CdSc in Pm3̄m, on the lattice of AgCd by PBEsol => bulk modulus B_0 145 GPa
Al₃SbAs₂ in I4̄m2 by LDA => bulk modulus B_0 68 GPa
PtRhIr₂ in P4mm by PBEsol => bulk modulus B_0 334 GPa
cubic BN, -0.5% biaxial strain in the (111) plane by PBEsol => bulk modulus B_0 399 GPa; vs experiment: unstrained BN (cubic, F-43m): bulk modulus = 369 GPa
MgSrSi in P6̄m2 by PBEsol => bulk modulus B_0 38 GPa
Ga₃Sr₃SiGe₂H₃ in R3 by PBEsol => bulk modulus B_0 53 GPa
cubic CaF₂ by PET-OMAD-S (machine-learned potential) => bulk modulus B_0 83 GPa; vs experiment: bulk modulus = 82.71 GPa (single crystal)
K₂IF in P4/mmm by PBEsol => bulk modulus B_0 15 GPa
AlCoRhTa in P4mm by PBEsol => bulk modulus B_0 226 GPa
half-Heusler NiHfSi by PBEsol => bulk modulus B_0 168 GPa
Cd₂SrAs₂ in P3̄m1 by PET-OMAD-S (machine-learned potential) => bulk modulus B_0 52 GPa
cubic ZrN, at 5 GPa by PET-OMAD-S (machine-learned potential) => bulk modulus B_0 266 GPa; vs experiment: ZrN (Fm-3m) at ambient pressure: bulk modulus = 248 GPa
Au2Bi in Fd-3m by PBEsol => bulk modulus B_0 123 GPa
V₃HfN₄ in P4/mmm by PBEsol => bulk modulus B_0 296 GPa
AlB2-type LuB₂ by PBEsol => bulk modulus B_0 188 GPa
NiSn2 in P-3m1 by PBEsol => bulk modulus B_0 78 GPa
bcc Li, at 3 GPa by PBEsol => bulk modulus B_0 23 GPa; vs experiment: Li (Im-3m) at ambient pressure: bulk modulus = 11.5 GPa (compressibility)
Ti₃TaC₄ in Pm3̄m by PBEsol => bulk modulus B_0 289 GPa
rock-salt ZrC in Fm-3m, at 12 GPa by PBEsol => bulk modulus B_0 283 GPa; vs experiment: ZrC (Fm-3m) at ambient pressure: bulk modulus = 223.1 GPa
Ag3Sb in Pmm2 by PBEsol => bulk modulus B_0 96 GPa
LuN in Fm3̄m by PBEsol => bulk modulus B_0 185 GPa
rocksalt SrTe by PBEsol => bulk modulus B_0 36 GPa; vs experiment: bulk modulus = 40 GPa (powder, high-pressure X-ray diffraction)
β-cristobalite-type GeO₂ in I4̄2d by PET-OMAD-S (machine-learned potential) => bulk modulus B_0 26 GPa; vs experiment: GeO2 (rutile type, P42/mnm): bulk modulus = 250 GPa
CsCl-type CdLa in Pm3̄m, at 1 GPa by PBEsol => bulk modulus B_0 55 GPa
IrMoWTa in F4̄3m by MACE-MPA-0 (machine-learned potential) => bulk modulus B_0 277 GPa
ZnSiN₂ in R3m, +1.5% biaxial strain in the (11-20) plane by PBEsol => bulk modulus B_0 166 GPa
AlIr₂Nb in P4/mmm by PBEsol => bulk modulus B_0 269 GPa
rocksalt KBr by PBEsol => bulk modulus B_0 15 GPa; vs experiment: bulk modulus = 15.1 GPa (rock salt, single crystal, from stiffness constants)
perovskite MgKF₃ by PBEsol => bulk modulus B_0 75 GPa; vs experiment: bulk modulus = 75 GPa (cubic perovskite, adiabatic)
c-BP, at 10 GPa by PBE => bulk modulus B_0 199 GPa; vs experiment: BP (zinc blende, F-43m) at ambient pressure: bulk modulus = 173 GPa (elastic measurements)
CaMg2N2 in P-3m1, -0.8% biaxial strain in the (0001) plane by PBEsol => bulk modulus B_0 112 GPa
Zn₅Ca in P6/mmm by PBEsol => bulk modulus B_0 73 GPa